DFT results

We ran DFT-r2SCAN on monoclinic ScBi3Ru2O9 (C2/m) (at p = 10 GPa) and found that its lattice constant a is 16.56 Å, its lattice constant b is 5.703 Å, its lattice constant c is 3.944 Å, its density is 9.110 g/cm³, its mean distance to the nearest neighbour is 2.045 Å and its shortest distance from Bi to its first shell of neighbours is 2.297 Å.

When hexagonal MoN (P63/mmc) (+1.6% strain applied along the [1-100] axis) is calculated with DFT-r2SCAN, the lattice constant a is 2.878 Å, the lattice constant c is 11.35 Å, the density is 9.064 g/cm³, the mean distance to the nearest neighbour is 2.157 Å, the shortest distance from Mo to its first shell of neighbours is 2.138 Å and the longest distance from Mo to its first shell of neighbours is 2.219 Å. When unstrained MoN (hexagonal) is measured, the density is 9.18 g/cm³ (theoretical (full) density).

We ran DFT-r2SCAN on HfSnO4 (P-4m2) (at 6 GPa) and found that its lattice constant a is 3.534 Å, its lattice constant c is 5.239 Å, its density is 9.166 g/cm³, its mean distance to the nearest neighbour is 2.025 Å, its shortest distance from Sn to its first shell of neighbours is 2.030 Å and its longest distance from Sn to its first shell of neighbours is 2.030 Å.

When open-framework Si (Si24) (+0.8% strain applied along the [001] axis) is calculated with DFT-HSE06, the lattice constant a is 3.817 Å, the lattice constant b is 10.67 Å, the lattice constant c is 12.77 Å, the density is 2.152 g/cm³, the mean distance to the nearest neighbour is 2.338 Å and the shortest distance from Si to its first shell of neighbours is 2.332 Å. Experiment gives Si (Cmcm) a = 3.815, b = 10.684, c = 12.628 Å (single crystal, 100 K, single-crystal X-ray diffraction, on the paper's own axes). Experiment gives unstrained Si (Si24, Cmcm) a density of 2.163 g/cm³.

When W3Ir2Ni (P4/mmm) is calculated with DFT-r2SCAN, the lattice constant a is 2.735 Å, the lattice constant c is 11.49 Å, the density is 19.22 g/cm³ and the mean distance to the nearest neighbour is 2.691 Å.

We ran DFT-r2SCAN on monoclinic V3Pd7 (C2/m) (spin-unpolarized) and found that its lattice constant a is 13.90 Å, its lattice constant b is 3.827 Å, its lattice constant c is 5.465 Å, its density is 10.43 g/cm³ and its mean distance to the nearest neighbour is 2.658 Å.

When tetragonal LiAgAlInS4 (I-4) is calculated with DFT-HSE06, the lattice constant a is 5.731 Å, the lattice constant c is 10.77 Å, the density is 3.614 g/cm³, the mean distance to the nearest neighbour is 2.349 Å, the shortest distance from Li to its first shell of neighbours is 2.440 Å and the longest distance from Li to its first shell of neighbours is 2.440 Å.

When orthorhombic Li3TaO4 (Pmn21) (at p = 5 GPa) is calculated with DFT-HSE06, the lattice constant a is 6.822 Å, the lattice constant b is 5.824 Å, the lattice constant c is 4.029 Å, the density is 5.514 g/cm³, the mean distance to the nearest neighbour is 1.908 Å and the shortest distance from Ta to its first shell of neighbours is 1.860 Å.